Simulation summary

Calculations on VB$_{2}$ (vanadium boride) in R-3m with PBEsol yield a volume per atom of 8.2 A^3/atom. When VB2 (P6/mmm) is measured, the volume is 7.82 Å³/atom (diffraction).

With vdW-DF-cx, we obtain for RuRb$_{2}$O$_{2}$Cl$_{4}$ in I4/mmm a volume per atom of 25.2 A^3/atom.

Calculations on Nb$_{2}$P$_{3}$ (niobium phosphide) in P-6m2 with rev-vdW-DF2 yield a volume per atom of 16.8 A^3/atom.

Calculations on Ge2Si in P3m1 (-0.75% biaxial strain in the (0001) plane) with r2SCAN yield a volume per atom of 21.5 A^3/atom.

Calculations on SiGeO4 in Pnc2 with PBEsol yield a volume per atom of 8.5 A^3/atom.

Calculations on the Ta-Nb-Co compound TaNb$_{5}$Co$_{2}$ in I4/mmm with LDA yield a volume per atom of 15.4 A^3/atom.

Calculations on Zr3V3C2N4 in P3m1 with N12 yield a volume per atom of 10.2 A^3/atom.

Calculations on W$_{4}$S$_{2}$TeSe$_{5}$ in Cm with r2SCAN+rVV10 yield a volume per atom of 20.6 A^3/atom.

Calculations on Ag$_{8}$SF$_{6}$ in R-3 with B3LYP+SOC yield a volume per atom of 17.5 A^3/atom.

Calculations on InGa$_{6}$P$_{7}$ (indium gallium phosphide) in R3m (+1% (0001) biaxial strain) with HSE06 yield a volume per atom of 21.5 A^3/atom.

Calculations on MgZr4InC2 in P-6m2 with OFR2 yield a volume per atom of 18.4 A^3/atom.

Calculations on Sn$_{2}$O$_{3}$ (tin oxide) in C2/m with LDA yield a volume per atom of 14.6 A^3/atom.